Computed values

| crystal | space group | system | observed | functional | remark | result |
|---|---|---|---|---|---|---|
| Pb2SrBaO6 | P4/mmm | - | - | MACE-MPA-0 (machine-learned potential) | - | single-crystal elastic constant C44 38.47 GPa; Poisson's ratio ν_H in the Hill approximation 0.287; longitudinal wave velocity of the polycrystalline aggregate 4.810 km/s; transverse elastic wave velocity in the polycrystal 2.628 km/s; Debye temperature from elastic constants 345.6 K |
| V3HfN4 | R-3m | - | - | PET-MAD-S 1.6 (machine-learned potential) | - | single-crystal elastic constant C44 168.6 GPa |
| SnPbGe2 | P-4m2 | - | - | PET-OMat-S (machine-learned potential) | - | single-crystal elastic constant C44 29.90 GPa |
| Mg4PbS5 | I4/mmm | - | - | PET-MAD-S 1.6 (machine-learned potential) | - | single-crystal elastic constant C44 40.49 GPa; Poisson's ratio ν_H in the Hill approximation 0.248; longitudinal wave velocity of the polycrystalline aggregate 5.793 km/s; transverse elastic wave velocity in the polycrystal 3.355 km/s; Debye temperature from elastic constants 409.2 K |
| Ga3Mg | Pm-3m | - | - | DFT-PBEsol | - | single-crystal elastic constant C44 16.27 GPa; Poisson's ratio ν_H in the Hill approximation 0.381; longitudinal wave velocity of the polycrystalline aggregate 3.803 km/s; transverse elastic wave velocity in the polycrystal 1.670 km/s; Debye temperature from elastic constants 214.4 K |
| MnTi2SnO6 | R3 | - | - | CHGNet 0.3.0 (machine-learned potential) | - | single-crystal elastic constant C44 30.97 GPa; Poisson's ratio ν_H in the Hill approximation 0.342; longitudinal wave velocity of the polycrystalline aggregate 5.708 km/s; transverse elastic wave velocity in the polycrystal 2.799 km/s; Debye temperature from elastic constants 410.4 K |
| GaIn2AlO6 | R3 | - | - | SevenNet-l3i5 (machine-learned potential) | - | single-crystal elastic constant C44 68.18 GPa; Poisson's ratio ν_H in the Hill approximation 0.293; longitudinal wave velocity of the polycrystalline aggregate 6.464 km/s; transverse elastic wave velocity in the polycrystal 3.497 km/s; Debye temperature from elastic constants 522.0 K |
| InAl2GaS6 | R3 | - | - | MACE-MPA-0 (machine-learned potential) | - | single-crystal elastic constant C44 26.30 GPa; Poisson's ratio ν_H in the Hill approximation 0.328; longitudinal wave velocity of the polycrystalline aggregate 5.894 km/s; transverse elastic wave velocity in the polycrystal 2.982 km/s; Debye temperature from elastic constants 373.1 K |
| SnMg2PCl3 | P4/mmm | - | - | PET-MAD-S 1.6 (machine-learned potential) | - | single-crystal elastic constant C44 19.37 GPa |
| ZnHgFeCr | P4mm | - | - | SevenNet-0 (machine-learned potential) | not the ground state | single-crystal elastic constant C44 47.87 GPa; Poisson's ratio ν_H in the Hill approximation 0.377 |
| Ti2HfCN2 | I4mm | - | - | PET-MAD-S 1.6 (machine-learned potential) | - | single-crystal elastic constant C44 137.5 GPa |
| In2RuLi | Fm-3m | - | - | DFT-PBE | - | single-crystal elastic constant C44 68.96 GPa; Poisson's ratio ν_H in the Hill approximation 0.311; longitudinal wave velocity of the polycrystalline aggregate 4.325 km/s; transverse elastic wave velocity in the polycrystal 2.263 km/s; Debye temperature from elastic constants 291.2 K |
| GaIn4P5 | I-4m2 | - | - | PET-OMAD-S (machine-learned potential) | - | single-crystal elastic constant C44 43.85 GPa; Poisson's ratio ν_H in the Hill approximation 0.292; theoretical Vickers hardness (H_v, empirical model) 4.923 GPa; longitudinal wave velocity of the polycrystalline aggregate 4.875 km/s; transverse elastic wave velocity in the polycrystal 2.641 km/s; Debye temperature from elastic constants 303.0 K |
| Pd | - | - | C44 71.2 GPa (fcc, 0 K), Poisson's ratio 0.39 (polycrystal, 295 K), longitudinal speed of sound 4.599 km/s (298 K, quasi-isotropic), transverse speed of sound 1900 m/s, or 1.9 km/s (fcc), Debye temperature 267 K | DFT (LDA) | - | single-crystal elastic constant C44 91.60 GPa; Poisson's ratio ν_H in the Hill approximation 0.372; longitudinal wave velocity of the polycrystalline aggregate 4.973 km/s; transverse elastic wave velocity in the polycrystal 2.243 km/s; Debye temperature from elastic constants 311.1 K |
| Os2ZrMgC4 | P4mm | - | - | PET-OMAD-S (machine-learned potential) | - | single-crystal elastic constant C44 27.31 GPa |
| L12 FePd3 | - | - | C44 90 GPa (L12 ordered (Cu3Au type), 80 K), ordered moment 2.7 μB (Cu3Au type, for Fe) | DFT (r2SCAN) | - | single-crystal elastic constant C44 95.93 GPa; largest local spin magnetic moment μ_spin 3.474 Bohr magnetons; Poisson's ratio ν_H in the Hill approximation 0.334; longitudinal wave velocity of the polycrystalline aggregate 5.112 km/s; transverse elastic wave velocity in the polycrystal 2.552 km/s; Debye temperature from elastic constants 349.5 K |
| CsCl-type CdLa | Pm-3m | - | - | DFT (r2SCAN) | - | single-crystal elastic constant C44 32.48 GPa; Poisson's ratio ν_H in the Hill approximation 0.317; longitudinal wave velocity of the polycrystalline aggregate 3.227 km/s; transverse elastic wave velocity in the polycrystal 1.669 km/s; Debye temperature from elastic constants 178.2 K |
| Al | - | - | C44 28.21 GPa (single crystal, 293 K, adiabatic), Poisson's ratio 0.33 (fcc), longitudinal speed of sound 6320 m/s (acoustic wave velocities), transverse speed of sound 3.1 km/s (torsion wave in bar), Debye temperature 394 K (fcc) | DFT (r2SCAN) | - | single-crystal elastic constant C44 48.22 GPa; Poisson's ratio ν_H in the Hill approximation 0.295; longitudinal wave velocity of the polycrystalline aggregate 7.334 km/s; transverse elastic wave velocity in the polycrystal 3.954 km/s; Debye temperature from elastic constants 522.3 K |
| NbAlSr2O6 | P4/mmm | - | - | MACE-MPA-0 (machine-learned potential) | - | single-crystal elastic constant C44 103.1 GPa |
| ZrSiSe | P4/nmm | - | - | DFT (r2SCAN) | - | single-crystal elastic constant C44 76.24 GPa; Poisson's ratio ν_H in the Hill approximation 0.197; longitudinal wave velocity of the polycrystalline aggregate 5.178 km/s; transverse elastic wave velocity in the polycrystal 3.181 km/s; Debye temperature from elastic constants 392.5 K |
| Te-I | - | - | C44 32.7 GPa (trigonal, single crystal, 298 K), Poisson's ratio 0.33 (hexagonal), longitudinal speed of sound 2610 m/s (hexagonal, 293 K), transverse speed of sound 1.41 km/s (polycrystal, 98% dense, ultrasonic pulse-echo), Debye temperature 153 K (low-temperature value) | PET-MAD-S 1.6 (machine-learned potential) | doubtful: it relaxed to a cell whose proportions differ from the given one's by over 8% | single-crystal elastic constant C44 22.63 GPa; Poisson's ratio ν_H in the Hill approximation 0.303; longitudinal wave velocity of the polycrystalline aggregate 2.214 km/s; transverse elastic wave velocity in the polycrystal 1.177 km/s; Debye temperature from elastic constants 118.0 K |
| KSbO2S | P4mm | - | - | PET-OMat-S (machine-learned potential) | - | single-crystal elastic constant C44 25.86 GPa; Poisson's ratio ν_H in the Hill approximation 0.263; longitudinal wave velocity of the polycrystalline aggregate 5.002 km/s; transverse elastic wave velocity in the polycrystal 2.835 km/s; Debye temperature from elastic constants 348.6 K |
| Zn2Mg2S3Se | P3m1 | using the Cd2Zn2S3Se cell parameters | - | SevenNet-l3i5 (machine-learned potential) | - | single-crystal elastic constant C44 17.81 GPa; Poisson's ratio ν_H in the Hill approximation 0.292; longitudinal wave velocity of the polycrystalline aggregate 4.841 km/s; transverse elastic wave velocity in the polycrystal 2.622 km/s; Debye temperature from elastic constants 302.0 K |
| ZnCdMgSe3 | P3m1 | - | - | PET-OMAD-S+D3(BJ) (machine-learned potential) | - | single-crystal elastic constant C44 11.96 GPa |
| AgBaAs | P6_3/mmc | - | - | DFT (LDA) | - | single-crystal elastic constant C44 32.19 GPa; Poisson's ratio ν_H in the Hill approximation 0.251; longitudinal wave velocity of the polycrystalline aggregate 3.913 km/s; transverse elastic wave velocity in the polycrystal 2.257 km/s; Debye temperature from elastic constants 252.3 K |
| Ga2InNAs2 | P3m1 | - | - | PET-OMAD-S (machine-learned potential) | - | single-crystal elastic constant C44 28.23 GPa; Poisson's ratio ν_H in the Hill approximation 0.359; theoretical Vickers hardness (H_v, empirical model) 3.382 GPa; longitudinal wave velocity of the polycrystalline aggregate 4.229 km/s; transverse elastic wave velocity in the polycrystal 1.984 km/s; Debye temperature from elastic constants 243.6 K |
| wurtzite InSb | - | Cmc2₁ starting structure | InSb (F-43m): Poisson's ratio 0.298 (isotropic average of measured elastic constants), Knoop hardness 2.2 GPa, longitudinal speed of sound 3.7 km/s, transverse speed of sound 1.91 km/s (293 K) | PET-MAD-S 1.6 (machine-learned potential) | - | single-crystal elastic constant C44 16.49 GPa; energy relative to wurtzite 0.00 meV atom⁻¹; Poisson's ratio ν_H in the Hill approximation 0.298; theoretical Vickers hardness (H_v, empirical model) 3.078 GPa; longitudinal wave velocity of the polycrystalline aggregate 3.552 km/s; transverse elastic wave velocity in the polycrystal 1.905 km/s |
| La2O3 | P-4m2 | - | La2O3 (P-3m1): Debye temperature 433 K | SevenNet-l3i5 (machine-learned potential) | - | single-crystal elastic constant C44 23.10 GPa; Poisson's ratio ν_H in the Hill approximation 0.334; longitudinal wave velocity of the polycrystalline aggregate 5.075 km/s; transverse elastic wave velocity in the polycrystal 2.534 km/s; Debye temperature from elastic constants 318.3 K |
| Ni2SnBi | P-6m2 | - | - | MACE-MPA-0 (machine-learned potential) | - | single-crystal elastic constant C44 60.13 GPa; Poisson's ratio ν_H in the Hill approximation 0.295; longitudinal wave velocity of the polycrystalline aggregate 3.837 km/s; transverse elastic wave velocity in the polycrystal 2.069 km/s; Debye temperature from elastic constants 258.8 K |
| Pd3Ta | Pm-3m | - | - | rev-vdW-DF2 | - | single-crystal elastic constant C44 55.80 GPa; Poisson's ratio ν_H in the Hill approximation 0.381; longitudinal wave velocity of the polycrystalline aggregate 4.675 km/s; transverse elastic wave velocity in the polycrystal 2.053 km/s; Debye temperature from elastic constants 277.3 K |
| Mo3Ru4 | R-3m | - | - | PET-OMat-S (machine-learned potential) | - | single-crystal elastic constant C44 90.58 GPa; Poisson's ratio ν_H in the Hill approximation 0.326; longitudinal wave velocity of the polycrystalline aggregate 6.021 km/s; transverse elastic wave velocity in the polycrystal 3.062 km/s; Debye temperature from elastic constants 417.5 K |
| NbSiC2 | P3m1 | - | - | SevenNet-0 (machine-learned potential) | - | single-crystal elastic constant C44 51.74 GPa; Poisson's ratio ν_H in the Hill approximation 0.360; longitudinal wave velocity of the polycrystalline aggregate 7.719 km/s; transverse elastic wave velocity in the polycrystal 3.607 km/s; Debye temperature from elastic constants 524.4 K |